First-principles data

compound, space group, case, method, remark, result, experimental value
CuLu2La, P4mm, -, r²SCAN, -, softest optical mode frequency at q = 0 (negative if unstable) 60.48 cm⁻¹, -
PbSnAlNaO6, R3, -, MACE-MPA-0 (machine-learned potential), -, bulk modulus K 121 GPa, -
Sn3Pd6SrBa2, C2/m, -, r²SCAN, -, bulk modulus K 60 GPa, -
Sn2HgMgAs3P, P1, -, MACE-MPA-0 (machine-learned potential), -, V/N 28.0 Å³ per atom, -
LuCdNO, Pmma, -, SevenNet-l3i5 (machine-learned potential), -, softest optical mode frequency at q = 0 (negative if unstable) 52.84 cm⁻¹, -
AlGaNP, R3m, -, MACE-MPA-0 (machine-learned potential), without LO-TO splitting, highest optical phonon frequency at Γ 591 cm⁻¹, -
Zr3Ge3N8, R-3m, -, PET-MAD-S 1.6 (machine-learned potential), -, V/N 11.8 Å³ per atom, -
AgCNS, C2/c, +3% shear strain between [010] and [100], GAM, -, calculated VBM–CBM gap 2.80 eV, "AgCNS (C2/c): band gap = 3.4 eV (powder, nanostructure, diffuse reflectance)"
Pb5Se3Te2, Immm, -, N12-SX, -, calculated VBM–CBM gap 0.86 eV, -
Pd3Se2, R32, -, PBEsol, -, V/N 18.3 Å³ per atom, -
Li2SrGeS2Se2, C2, -2% biaxial strain in the (001) plane, r2SCAN+D3(BJ), -, "average ε_∞ 4.977; n_avg (long-wavelength limit, mean over directions) 2.231", -
Ca2OPo, P4/nmm, -, r²SCAN, -, V/N 23.9 Å³ per atom, -
AlCuIrHf, F-43m, -, HISS, -, V/N 15.2 Å³ per atom, -
Zn4SSe3, I-42m, +2% uniaxial strain along [001], PET-MAD-S 1.6+D3(BJ) (machine-learned potential), -, energy relative to the unstrained structure 1.466 meV/atom; uniaxial stress σ (positive in tension) 1.116 GPa, -
AgLiTe, F-43m, -, MACE-MPA-0 (machine-learned potential), -, softest optical mode frequency at q = 0 (negative if unstable) 104.8 cm⁻¹, -
ZrCu2Ge, P63/mmc, -, HSE06, -, calculated VBM–CBM gap 0.00 eV, -
zircon-type hafnium orthosilicate, -, +1.5% biaxial strain in the (001) plane, PET-OMat-S+D3(BJ) (machine-learned potential), -, V/N 11.0 Å³ per atom, unstrained HfSiO4 (I41/amd): volume = 10.73 Å³/atom (diffraction)
ZrTe2S6, C2/m, -, r2SCAN+SOC, -, calculated minimum direct band gap 1.075 eV, -
SnCaSSe, Pmm2, -, LDA, without LO-TO splitting, highest optical phonon frequency at Γ 212 cm⁻¹, -
InGeTe2, R-3m, -, rev-vdW-DF2, -, density of states N(E) averaged over approximately E_F ± 0.2 eV 0.459 states/eV per atom; average electron speed at the Fermi level 6.918 10⁵ m/s, -
LiTaIrAl, F-43m, +1.5% biaxial strain in the (001) plane, HSE06, -, calculated VBM–CBM gap 0.95 eV, -
Rh9MoCr2, P-3m1, -, PET-OMat-S (machine-learned potential), without LO-TO splitting, highest optical phonon frequency at Γ 245 cm⁻¹, -
NaKRbP, F-43m, -, r²SCAN, -, CBM effective mass 0.18 m0, -
Ti2WAl3, R-3m, -, SevenNet-l3i5 (machine-learned potential), -, G_H 57.19 GPa; Hill Young's modulus E_H 145.5 GPa; C11 200.5 GPa; C12 93.02 GPa; C13 58.56 GPa; C33 153.0 GPa, -